{"compound": "CdBe3SSe3", "space_group": "No. 160", "method": "DFT-PBEsol", "average volume per atom [Å³ per atom]": 18.8}
{"compound": "cubic Laves phase MgZn2", "system": "starting from the Fd-3m phase", "method": "MACE-MPA-0 (machine-learned potential)", "average volume per atom [Å³ per atom]": 16.6, "measured": "MgZn2 (P63/mmc): volume = 16.23 Å³/atom (diffraction)"}